Q: What does PET-OMat-S (machine-learned potential) give for cubic Laves phase SrPd2 [#227]?
A: The formation energy from the elements is -0.64 eV/atom.

Task: estimate the LDA result for a two-dimensional (2D) nanosheet of GeBi2Te4 [#166] (thickness 1 layer).
Answer: formation energy from the elements -0.14 eV/atom

Q: What does LDA give for D023 ZrAl3 [I4/mmm] (remark: doubtful: it includes the strain energy of another functional's geometry)?
A: The formation energy from the elements is -0.52 eV/atom.
Experimentally, ZrAl3 (I4/mmm) has a formation enthalpy of -206.4 kJ/mol, or -0.5348 eV/atom (D023 tetragonal (tI16), 298 K, solution calorimetry in liquid Al).

Task: estimate the r²SCAN result for the indium gallium arsenide In5GaAs6 [#8] (remark: doubtful: it includes the strain energy of another functional's geometry).
Answer: formation energy from the elements -0.39 eV/atom

Q: What does PBE+rVV10L give for Hf2Zr6C3N5 [#5] (remark: doubtful: it includes the strain energy of another functional's geometry)?
A: The formation energy from the elements is -1.58 eV/atom.

Task: estimate the GGA-PBE result for the hafnium titanium nitride HfTiN [#65] (remark: doubtful: it includes the strain energy of another functional's geometry).
Answer: formation energy from the elements -1.27 eV/atom

Q: What does GGA-PBEsol give for manganese aluminium boride MAB phase?
A: The formation energy from the elements is -0.53 eV/atom.

Task: estimate the RPBE result for Zr5C2N3 [#166] (remark: doubtful: it includes the strain energy of another functional's geometry).
Answer: formation energy from the elements -1.32 eV/atom

Q: What does GGA-PBE give for Li2MnFeAs2O8 [#26] (remark: not the ground state)?
A: The formation energy from the elements is -1.47 eV/atom.

Task: estimate the GGA-PBEsol result for the zirconium titanium nitride ZrTi2N3 [#164].
Answer: formation energy from the elements -1.91 eV/atom

Task: estimate the PET-MAD-S 1.6 (machine-learned potential) result for sodium hexafluorophosphate [#225].
Answer: formation energy from the elements -2.97 eV/atom

Task: estimate the GGA-PBEsol result for orthorhombic molybdenum hemicarbide.
Answer: formation energy from the elements -0.20 eV/atom
In the lab, Mo2C (Pbcn) shows a formation enthalpy of -52.3 kJ/mol, or -0.181 eV/atom (orthorhombic, 298 K).

Task: estimate the PET-MAD-S 1.6 (machine-learned potential) result for Rb2CdI3Cl [#71].
Answer: formation energy from the elements -1.54 eV/atom

Q: What does SevenNet-l3i5 (machine-learned potential) give for Sb2AsPO10 [#5]?
A: The formation energy from the elements is -1.48 eV/atom.

Task: estimate the GGA-PBEsol result for a sheet of Bi4Sb2Te2S7.
Answer: formation energy from the elements -0.25 eV/atom

Q: What does SCAN give for SnBiSbTe4 [#160] (remark: doubtful: it includes the strain energy of another functional's geometry)?
A: The formation energy from the elements is -0.15 eV/atom.